Simulation summary

PET-OMat-S (machine-learned potential) gives NbCoB (space group P$\bar{6}$2m) a mean atomic volume of 11.1 Å³/atom.
PET-MAD-S 1.6 (machine-learned potential) predicts that geikielite (magnesium titanium trioxide) (on the lattice of MgGeO3) has an elastic constant C$_{44}$ of 100.5 GPa, a Poisson's ratio (Hill) of 0.298, an aggregate compressional wave velocity V$_{P}$ of 9.259 km s⁻¹, a shear sound speed (polycrystalline) of 4.966 km s⁻¹ and a Debye temperature derived from elastic moduli of 773.9 K. Measurements on unstrained MgTiO3 (R-3) find a Debye temperature of 687 K (from elastic constants, from the density and sound velocities measured by Liebermann). Measurements on unstrained MgTiO3 (ilmenite structure, R-3) find a longitudinal speed of sound of 8.38 km/s (polycrystal) and a transverse speed of sound of 4.49 km/s (polycrystal).
PBE+D3(BJ) predicts that Mg$_{2}$CdPb (space group F$\bar{4}$3m) has a mean atomic volume of 23.9 Å³/atom.
GGA-PBEsol predicts that AgZn$_{5}$AlSn (space group R3m) has a calculated bandgap energy of 0.00 eV.
RPBE gives beta-YPS (space group C2/m) a calculated bandgap energy of 5.14 eV.
PET-MAD-S 1.6 (machine-learned potential) gives Al$_{6}$Sb$_{5}$As (space group Pm) (+3% uniaxial strain along [100]) a mean atomic volume of 28.8 Å³/atom.
GGA-PBEsol gives ordered Ge$_{0.25}$Si$_{0.75}$ (space group P3m1) (at 2 GPa) (remark: doubtful: the gap is so narrow that the bands may be inverted) a hole effective mass m$_{h}$* harmonically averaged over directions of 0.209 mₑ.
LDA predicts that GeBi$_{2}$Te$_{4}$ (space group R$\bar{3}$m) (at 8 GPa) (remark: without LO-TO splitting) has a highest optical phonon frequency at Γ of 175 cm-1. As measured, GeBi2Te4 (R-3m) at ambient pressure has a highest zone-centre phonon of 152 cm⁻¹ (single crystal, 300 K, Raman scattering).
GGA-PBE predicts that PbSrCrBiSe$_{6}$ (space group F$\bar{4}$3m) (on the lattice of BaSrCrBiSe6) has a magnetization M of 0.26 μ_B/atom.
PBE+D3(BJ) gives SnSeTe (space group P3m1) a calculated bandgap energy of 0.00 eV.
GGA-PBEsol gives HfBaSi₃O₉ (space group #188) (biaxially strained by +1.6% in the (0001) plane, cell otherwise fixed) a total energy per atom referenced to zero strain of 4.579 meV per atom and a half-trace of the in-plane stress tensor (compression negative) of 3.530 GPa.
GGA-PBEsol predicts that AgTaW2 (space group Cmm2) has a mean density of states in a window of roughly ±0.2 eV centred on E$_{F}$ of 0.587 states/eV per atom, a mean carrier speed at the Fermi energy of 4.907 10⁵ m/s, an unscreened plasma energy averaged over polarisation directions of 5.503 eV and a mean ρ$_{0}$ × λ over crystal directions of 9.573 10⁻¹⁶ Ω m².
LDA gives Heusler Co$_{2}$MnSi a Debye temperature derived from elastic moduli of 593.4 K. Experimentally, Co2MnSi (Fm-3m) has a Debye temperature of 520 K (calorimetric, low-temperature specific heat).
GGA-PBE gives Cs2SnBr3I3 (space group Fmm2) a mean atomic volume of 44.5 Å³/atom.
r²SCAN gives PbSnF$_{2}$Br$_{2}$ (space group P4mm) an average electron effective mass of 0.42 mₑ.
PBE+D3(BJ) gives lanthanum tritelluride (space group Cmcm) (-1% uniaxial strain along [010]) a mean atomic volume of 30.9 Å³/atom.